DFT results

formula & space group & case & functional & remark & result & experiment \\
\hline
ordered Sc$_{0.5}$Ga$_{0.5}$N & R$\bar{3}$m & +1% biaxial strain parallel to (10$\bar{1}$0), zero out-of-plane strain & PET-OMat-S (machine-learned potential) & - & strain energy per atom 3.156 meV atom⁻¹; mean in-plane normal stress in the tension-positive convention 4.595 GPa & - \\
NiTiO$_3$ (nickel titanium oxide) & R3c & - & vdW-DF-C09 & - & net magnetization 0.00 μB/atom & NiTiO3 (R-3): saturation moment per atom 0.446 μB (in a saturating field, 1.5 K, pulsed-field magnetisation) \\
HfMoSi2C4 & P3m1 & - & r²SCAN & - & lattice parameter along the a axis 3.224 Å; c-axis length 10.96 Å; mass density 6.371 g/cc; average distance from each atom to its closest neighbor 1.942 Å; shortest Hf–neighbor distance in the first coordination shell 2.079 Å; maximum distance from Hf to its first-shell neighbors 2.233 Å & - \\
ordered In$_{0.75}$Ga$_{0.25}$Se & - & two-dimensional crystal, uniaxial ΔL/L$_0$ = +1.2% along the in-plane direction orthogonal to a shortest lattice vector & PET-OMat-S (machine-learned potential) & - & strain energy per atom 0.738 meV atom⁻¹; uniaxial stress (tension positive) 0.564 N/m & - \\
HfTiIr2Si4 & Pm & - & r²SCAN & - & shortest Hf–neighbor distance in the first coordination shell 2.461 Å; maximum distance from Hf to its first-shell neighbors 2.983 Å & - \\
In1 N6 Sc4 Y1 & P4mm & - & rSCAN & doubtful: it includes the strain energy of another functional's geometry & ΔE$_f$ -1.74 eV/atom & - \\
SiO2 & C2/c & -2.25% biaxial strain in the (001) plane & PBE & doubtful & hole conductivity effective mass (directional harmonic mean) 2.712 m_0 & - \\
NiSb$_2$O$_6$ (nickel(II) antimonate) & P$\bar{3}$1m & constrained to the NiAs$_2$O$_6$ lattice & HSE03 & - & maximum atom-resolved spin moment 1.710 Bohr magnetons & unstrained NiSb2O6 (P42/mnm): ordered moment 1.6 μB (for Ni, 1.5 K, neutron powder diffraction) \\
W2SeTe3 & P-3m1 & at 1 GPa & rev-vdW-DF2 & - & calculated minimum direct band gap 0.727 eV & - \\
As3 Ga3 N4 Sb2 & P3m1 & - & r2SCAN+rVV10 & - & lattice parameter along the a axis 3.146 Å; c-axis length 23.99 Å; mass density 5.924 g/cc; average distance from each atom to its closest neighbor 2.165 Å; shortest Sb–neighbor distance in the first coordination shell 2.737 Å; maximum distance from Sb to its first-shell neighbors 3.522 Å & - \\
CuInW2O8 & C2/c & -0.5% biaxial strain in the (001) plane & PET-OMAD-S (machine-learned potential) & - & strain energy per atom 0.320 meV atom⁻¹; mean in-plane normal stress in the tension-positive convention -0.865 GPa & - \\
CsScMo$_2$O$_8$ (cesium scandium double molybdate) & P$\bar{3}$m1 & -0.5% uniaxial strain parallel to [1$\bar{1}$00] & HSEsol & - & calculated band gap 5.08 eV & - \\
ordered Ge$_{0.25}$Si$_{0.75}$O$_2$ & P321 & 50% unlike-species pairs, P321 ordering & r²SCAN & - & ΔE$_f$ -2.71 eV/atom & - \\
SrO$_2$ (strontium dioxide) & I4/mmm & - & PBEsol & without LO-TO splitting & highest phonon wavenumber at q = 0 (without LO–TO splitting) 936 cm-1 & highest zone-centre phonon 865 cm⁻¹ (powder, Raman) \\
Mn2FeCo3Ni6 & Pmm2 & +1.6% biaxial strain in the (001) plane & PBEsol & - & D(E) averaged from about 0.4 eV below to about 0.4 eV above E$_F$ 1.130 states/eV per atom; near-E$_F$ spin polarization -22.30 %; maximum atom-resolved spin moment 3.155 Bohr magnetons & - \\
Cd2SbCl & R-3m & - & PBE & - & volume 27.8 Å³ per atom & - \\
monoclinic tungstic oxide & P2$_1$/c & +1.6% biaxial strain parallel to (001) & PBEsol & - & calculated minimum direct band gap 1.190 eV & unstrained WO3 (P21/c): smallest direct gap 3.5 eV (direct optical gap, photoelectrochemical) \\
Mo2 Se8 V1 W1 & Pm & - & optB88-vdW & doubtful: it includes the strain energy of another functional's geometry & ΔE$_f$ -0.59 eV/atom & - \\
As2 Cu4 Li1 P1 & P4/mmm & at a pressure of 8 GPa & PBEsol & - & lattice parameter along the a axis 3.403 Å; c-axis length 11.24 Å; mass density 5.637 g/cc; average distance from each atom to its closest neighbor 2.325 Å; shortest As–neighbor distance in the first coordination shell 2.320 Å; maximum distance from As to its first-shell neighbors 2.413 Å & - \\
CdZn3S3Se & R3m & -0.5% uniaxial strain along [0001] & HSE06@PBE & - & calculated minimum direct band gap 2.554 eV & - \\
greenockite (cadmium(II) sulfide) & - & - & PET-OMAD-S (machine-learned potential) & - & G$_H$ 16.61 GPa; VRH-averaged elastic modulus E 45.62 GPa; second-order elastic constant C$_{11}$ 83.30 GPa; second-order elastic constant C$_{12}$ 52.23 GPa; second-order elastic constant C$_{13}$ 44.03 GPa; second-order elastic constant C$_{33}$ 94.26 GPa & shear modulus 15 GPa (hexagonal, 293 K, polycrystal average from single-crystal data), Young's modulus 42 GPa (hexagonal, polycrystal, 293 K), C11 86.5 GPa, C12 53.34 GPa, C13 48 GPa (greenockite, single crystal), C33 94.4 GPa \\
Ge6 Nb5 Ti5 & Amm2 & +1.2% uniaxial strain parallel to [100] & PBEsol & - & maximum distance from Ge to its first-shell neighbors 3.184 Å; average lateral strain -0.200 % & - \\
La2 O6 Ru1 Sb1 & Fm$\bar{3}$m & - & r²SCAN & - & ΔE$_f$ -2.12 eV/atom & - \\
CoNiF4 & Cmmm & +3.6% biaxial strain in the (001) plane & LDA+U & doubtful: the cell isn't fully relaxed & net magnetization 0.17 μB/atom & - \\
epsilon-gallium(II) telluride & - & - & PBE+D3(BJ) & without LO-TO splitting & highest phonon wavenumber at q = 0 (without LO–TO splitting) 286 cm-1 & GaTe (C2/m): highest zone-centre phonon 284 cm⁻¹ (Raman scattering) \\
Al1 As2 Ga2 P1 & Pm & +2% biaxial strain parallel to (001), zero out-of-plane strain & PBE+D3(BJ) & - & calculated minimum direct band gap 0.898 eV & - \\
Ga2 N1 P1 & P3m1 & -4.5% biaxial strain parallel to (0001) & PBE+D4 & - & calculated band gap 0.00 eV & - \\
Na2Br3 & R-3c & - & PBEsol & - & ΔE$_f$ -1.17 eV/atom & - \\
Li2W3O9 & P-3m1 & - & PBE & - & D(E) averaged from about 0.4 eV below to about 0.4 eV above E$_F$ 0.163 states/eV per atom & - \\
Au2 Cu2 In1 Sb1 & I4mm & - & PBEsol & - & volume 17.7 Å³ per atom & - \\
Ge1 Pt6 Si2 & P$\bar{6}$2m & - & PW91 & - & D(E) averaged from about 0.2 eV below to about 0.2 eV above E$_F$ 0.222 states/eV per atom & - \\
ordered Re$_3$Si$_{0.5}$Ge$_{0.5}$C & P4/mmm & - & PBEsol & - & mass density 15.61 g/cc; average distance from each atom to its closest neighbor 2.183 Å; lattice parameter along the a axis 4.038 Å; c-axis length 8.103 Å; average distance from the Si site to its 12 nearest neighbors 2.822 Å & - \\